We ran anisotropic Eliashberg theory in r2SCAN on Pa2AlC2 in I4/mmm and found that its r2SCAN superconducting critical temperature from the anisotropic Eliashberg equations is 0.0 K.

We ran r2SCAN+U on MgCo2MnO4 in Pm and found that its enthalpy of formation is -1.83 eV per atom.

When Mg3ZrO5 in C2/m is calculated with DFT (r2SCAN), the enthalpy of formation is -3.18 eV per atom.

When Sr4SnO5 in P4/nmm is calculated with DFT (r2SCAN), the magnetic moment per atom is 0.00 μB per atom.

When ScTi3CoPd11 in Amm2 is calculated with DFT (r2SCAN) (remark: the magnetic order is undecided), the magnetic moment per atom is 0.09 μB per atom.

We ran DFT (r2SCAN) on Ca2Ni2O5 in Pbam and found that its ρ_calc is 4.66 g/cm3, its E_hull (compound itself excluded from the hull) is 78 meV per atom, its cohesive energy per atom is 5.06 eV per atom and its total DOS at the Fermi energy is 0.13 per eV per atom.

When TaNb4Fe4As4 in I4/m is calculated with DFT (r2SCAN), the largest atom-resolved magnetic moment is 2.57 Bohr magnetons, the saturation magnetization is 0.00 T, the spin polarization ratio at the Fermi energy (absolute value) is 0.00 % and the ferromagnetic stabilization energy relative to the lowest competing magnetic order is -18 meV per magnetic atom.

We ran DFT (PBEsol) on TiVAl4 in I41md and found that its ρ_calc is 3.84 g/cm3, its E_hull (compound itself excluded from the hull) is 41 meV per atom and its total DOS at the Fermi energy is 0.66 per eV per atom.

We ran DFT (r2SCAN) on Ag3ScO3 in R-3c and found that its magnetic moment per atom is 0.00 μB per atom.

When Cu7O4(AsO4)F4 in Fdd2 is calculated with DFT (r2SCAN), the bulk modulus B is 129 GPa.

When TiZnSn6 in P3 is calculated with DFT (r2SCAN), the volume is 29.8 A^3/atom.

When cobalt monoboride in Pnma is calculated with DFT (r2SCAN), the energy released in the reaction with solid sulfur is 0.71 eV per S atom and the first-step mass gain due to S uptake is 107.3 %.

When Y3ScP4 in R-3m is calculated with hybrid DFT (HSE06), the calculated Eg is 0.00 eV.

We ran DFT (r2SCAN) on BaW4O12 in Im-3m and found that its G is 141.9 GPa and its Young modulus is 356 GPa.

When Mn2TiGe in Fm-3m (j: 0.95, double counting: fixed, bands: pbesol, kelvin: 600) is calculated with PBEsol+DMFT at 600 K with J = 0.95 eV and a fixed double counting, the DMFT magnetic-ion character of the band-edge states (lesser of the two edge values, 0 if there is no gap or a broad band defines it) is 0.00 %.

We ran rev-vdW-DF2 on ScSn2SbS6 in P1 and found that its enthalpy of formation is -0.82 eV per atom.

We ran linear response in PBEsol on La2Fe3CoGe4 in C222 and found that its electron-phonon coupling strength is 0.19.

We ran r2SCAN+rVV10 on a gallium selenide(011) slab in Pbca and found that its γ_surf is 0.53 J/m^2.

When CoSbO2(PO4) in Fddd is calculated with r2SCAN+U+rVV10, the magnetic moment per atom is 0.00 μB per atom.

When VCu2Zn in Pmma is calculated with DFT (r2SCAN), the volume is 12.8 A^3/atom.

When Cs6LiTl5Sn7 in Cm is calculated with DFT (r2SCAN), the volume is 41.3 A^3/atom.

We ran PBEsol+DMFT at 600 K with a fixed double counting on Co2Pd5AlS2 in I4/mmm (double counting: fixed, bands: pbesol, kelvin: 600) and found that its DMFT magnetic-ion character of the band-edge states (lesser of the two edge values, 0 if there is no gap or a broad band defines it) is 0.00 %.

When Ag2MnSe3S in Pmn21 is calculated with r2SCAN+rVV10, the enthalpy of formation is -0.35 eV per atom.

When ZrVP in P-62m (double counting: fixed, bands: pbesol, kelvin: 600) is calculated with PBEsol+DMFT at 600 K with a fixed double counting, paramagnetic, the gap in the paramagnetic DMFT spectral function is 0.0 eV, the m*/m_DFT from DMFT is 1.65, the DMFT electronic specific heat coefficient per formula unit is 16.8 mJ/(mol K²), the largest persistent on-site moment along one axis in the paramagnetic DMFT solution is 0.78 Bohr magnetons and the largest instantaneous local magnetic moment along one axis from DMFT is 2.02 Bohr magnetons.

When trimanganese silicide in Pm-3m is calculated with DFT (r2SCAN), the bulk modulus B is 140 GPa.

We ran hybrid DFT (HSE06) on Cs2NiO3 in Cmcm and found that its largest atom-resolved magnetic moment is 1.98 Bohr magnetons and its saturation magnetization is 0.00 T.

We ran r2SCAN+rVV10 on zinc-blende cadmium selenide and found that its enthalpy of formation is -0.73 eV per atom. Experimentally, CdSe (P63mc) has a formation enthalpy of -144 kJ/mol, or -0.748 eV per atom (at 298 K, from vapour pressures and emf measurements).

We ran r2SCAN+rVV10 on CuInAsO5 in P42/m and found that its volume is 11.0 A^3/atom.

When L12 Ni3Pt in Pm-3m is calculated with DFT (r2SCAN), the ρ_calc is 12.97 g/cm3, the E_hull (compound itself excluded from the hull) is -10 meV per atom, the cohesive energy per atom is 4.98 eV per atom and the total DOS at the Fermi energy is 1.28 per eV per atom.

When BaCe2O2N2 in R-3m is calculated with DFT (r2SCAN), the G is 37 GPa and the Young modulus is 101 GPa.

We ran r2SCAN+rVV10 on NdTiTe3 in Cmcm and found that its enthalpy of formation is -1.27 eV per atom.

We ran DFT (PBEsol) on Lu2Fe3Ru in P63/mmc and found that its enthalpy of formation is -0.22 eV per atom.